DFT results

corundum-type In2S3
functional: DFT-PBE
lattice parameter along the a axis: 6.663 Å
c-axis length: 17.89 Å
theoretical density: 4.721 g/cm^3
nearest-neighbor distance averaged over all atoms: 2.593 Å
minimum first-shell distance around S: 2.593 Å
d_max from S to its first coordination shell: 2.735 Å
observed: a = 6.561, c = 17.57 Å (diffraction); In2S3 (β, I41/amd): density 4.61 g/cm³

tetragonal Ti3Fe5B2 in P4/mbm
functional: DFT-PBE
lattice parameter along the a axis: 8.646 Å
c-axis length: 2.900 Å

Ge3Sn2C3 in P3m1, +1.2% uniaxial strain along [0001]
functional: rev-vdW-DF2
lattice parameter along the a axis: 3.002 Å
c-axis length: 16.99 Å
theoretical density: 6.153 g/cm^3
nearest-neighbor distance averaged over all atoms: 2.067 Å
minimum first-shell distance around Sn: 2.221 Å
d_max from Sn to its first coordination shell: 3.002 Å

orthorhombic Ti2SiGeO8 in Imm2
functional: DFT (r2SCAN)
lattice parameter along the a axis: 6.253 Å
cell parameter along the b axis: 6.294 Å
c-axis length: 5.797 Å
theoretical density: 4.723 g/cm^3
nearest-neighbor distance averaged over all atoms: 1.838 Å
minimum first-shell distance around Ge: 1.857 Å

tetragonal TiNbO4 in I-4m2
functional: DFT-PBEsol
lattice parameter along the a axis: 3.902 Å
c-axis length: 9.564 Å
theoretical density: 4.670 g/cm^3
nearest-neighbor distance averaged over all atoms: 1.988 Å

tetragonal Sc5Ni15B in P4/mmm
functional: DFT-PBE
lattice parameter along the a axis: 3.792 Å
c-axis length: 18.21 Å

tetragonal CuO in P42/mmc, biaxially strained by +3% in the (001) plane
functional: DFT-PBE
lattice parameter along the a axis: 3.047 Å
c-axis length: 5.070 Å
theoretical density: 5.612 g/cm^3
nearest-neighbor distance averaged over all atoms: 1.982 Å
minimum first-shell distance around Cu: 1.982 Å
d_max from Cu to its first coordination shell: 1.982 Å
observed: unstrained CuO (tenorite, C2/c): density 6.4 g/cm³

trigonal WMoS3Se in P3m1, biaxially strained by -3% in the (0001) plane
functional: PBE+D3(BJ)
lattice parameter along the a axis: 3.087 Å
c-axis length: 12.39 Å
theoretical density: 7.384 g/cm^3
nearest-neighbor distance averaged over all atoms: 2.408 Å
minimum first-shell distance around Se: 2.512 Å
d_max from Se to its first coordination shell: 2.512 Å